Simulation summary

crystal; symmetry; functional; volume per atom [Å³ per atom]; experiment
Co3MnZrSc; R3m; r²SCAN; 14.2; -
AgNO3; R3c; r²SCAN; 12.6; AgNO3 (Pbca): volume = 12.97 Å³/atom (diffraction)
PtCuAl4; P4/mmm; r²SCAN; 16.5; -
GaZn2Ra3; C2/c; r²SCAN; 37.2; -
La2NiSn4; Amm2; r²SCAN; 26.4; -
FeUB4; Pbam; r2SCAN+rVV10; 9.5; -
ZnCd3S4; Pmn21; r²SCAN; 23.8; -
SrCaZn2; Pmc21; r²SCAN; 29.0; -
HfB; R-3m; r²SCAN; 13.2; -
In2AgAsSe2; I-4m2; r²SCAN; 28.2; -
AgNb8Ti7C16; P-1; r²SCAN; 10.9; -
ZrY3N4; Cmmm; r²SCAN; 13.8; -